We ran GGA-PBE on the titanium zinc tin nitride Ti4ZnSnN2 (space group P-6m2, hexagonal) (-0.5% isotropic strain within the (0001) plane) and found that its density of states within about 0.2 eV of the Fermi level is 0.545 states/eV per atom.
When the cadmium manganese telluride CdMnTe2 (space group P-3m1, trigonal) ([0001] axis strained uniaxially by -1%) is calculated with LDA, the mean Fermi velocity is 3.644 10⁵ m/s, the spin polarisation near the Fermi level is -9.54 %, the largest spin moment on one atom is 3.802 μB, the energy relative to the unstrained cell is 0.319 meV/atom and the uniaxial stress, positive in tension is -0.272 GPa.
We ran GGA-PBEsol on the hafnium zirconium tantalum selenide HfZr2TaSe8 (space group C2/m, monoclinic) (remark: doubtful: it includes the strain energy of another functional's geometry) and found that its formation energy is -1.19 eV/atom.
We ran MACE-MPA-0 (machine-learned potential) on MgIr2O4 (space group Fd-3m) and found that its lowest optical phonon at the zone centre (negative if imaginary) is 101.6 cm⁻¹.
We ran PET-MAD-S 1.6 (machine-learned potential) on half-Heusler LiInSn (remark: without LO-TO splitting) and found that its highest zone-center phonon is 224 cm-1.
We ran SevenNet-0 (machine-learned potential) on MnCoAs4 (space group P2/m) (-2% biaxial strain in the (001) plane) and found that its volume is 15.5 Å³/atom.
When Fe2Co3Au3 intermetallic (space group P4mm, tetragonal) is calculated with PET-OMat-S (machine-learned potential), the formation energy is 0.10 eV/atom.
We ran PET-MAD-S 1.6 (machine-learned potential) on Hf4C3Si (space group P63/mmc) and found that its shear modulus (Hill average) is 122.2 GPa, its Young's modulus (Hill average) is 300.0 GPa, its elastic constant C11 is 344.8 GPa, its elastic constant C12 is 104.4 GPa, its elastic constant C13 is 117.5 GPa and its elastic constant C33 is 287.7 GPa.
We ran rev-vdW-DF2 on fcc Ag and found that its density of states within about 0.2 eV of the Fermi level is 0.271 states/eV per atom and its mean Fermi velocity is 14.09 10⁵ m/s.
We ran r²SCAN on ordered Zr0.5Hf0.5O2 (space group I-4m2, tetragonal) and found that its calculated smallest direct gap is 4.883 eV.
We ran revTPSS on rock-salt BaO (space group Fm-3m) (at 2 GPa) and found that its electron effective mass is 0.46 m_e. As measured, BaO (phase not stated) at ambient pressure has an electron mass of 0.59 m_e (600 K, Hall mobility).
When ordered ZnSn0.5Ge0.5O3 (space group R3, rhombohedral) (+0.8% isotropic strain within the (10-10) plane) is calculated with HSE06@PBE, the calculated band gap is 3.12 eV.
We ran GGA-PBEsol on TiSi3O8 (space group P-4m2, tetragonal) ([001] axis strained uniaxially by +1%) and found that its energy relative to the unstrained cell is 0.366 meV/atom and its uniaxial stress, positive in tension is 0.668 GPa.
We ran LDA on wurtzite AlSb (space group P63mc) and found that its bulk modulus is 57 GPa. In experiments on AlSb (zincblende, F-43m), the bulk modulus is 58 GPa.
When Be (space group P6_3/mmc, hexagonal) (-1.6% isotropic strain within the (0001) plane) is calculated with AM05, the volume is 7.5 Å³/atom. Measurements on unstrained Be (P63/mmc) find a volume of 8.11 Å³/atom (diffraction).
When bcc V is calculated with r²SCAN, the volume is 13.3 Å³/atom. In the lab, V (Im-3m) shows a volume of 13.86 Å³/atom (diffraction).
We ran r²SCAN on the silver copper antimonide Ag2CuSb (space group P3m1, trigonal) (at 2.5 GPa) (remark: doubtful: the k-mesh, or the interpolation on it, may be too coarse) and found that its mean Fermi velocity is 9.003 10⁵ m/s.
When an ultrathin sheet of ordered Bi2S1.5Te1.5 is calculated with HSE, the electron affinity is 4.86 eV.
We ran GGA-PBEsol on an ultrathin sheet of ScTeCl (ε_biax = +1% in plane) (remark: doubtful) and found that its electron affinity is 3.80 eV.
When ordered Ge0.5Sn2.5N4 (space group I-4, tetragonal) is calculated with HSE, the calculated band gap is 1.27 eV.
We ran GGA-PBE on AlCu intermetallic (space group Pm-3m, cubic) and found that its density of states within about 0.2 eV of the Fermi level is 0.344 states/eV per atom.
When the calcium tin sulfide Ca2SnS4 (space group Ama2, orthorhombic) (cell parameters taken from Sr2SnS4) is calculated with HSE06@PBE, the calculated smallest direct gap is 3.331 eV.
When GeSi9 (space group Cm) is calculated with GFN1-xTB (tight binding), the bulk modulus is 83 GPa.
We ran GGA-PBEsol on the hafnium aluminum carbide Hf5Al2C3 (space group R-3m, rhombohedral) (-1.2% isotropic strain within the (0001) plane) (remark: doubtful) and found that its density of states within about 0.2 eV of the Fermi level is 0.251 states/eV per atom.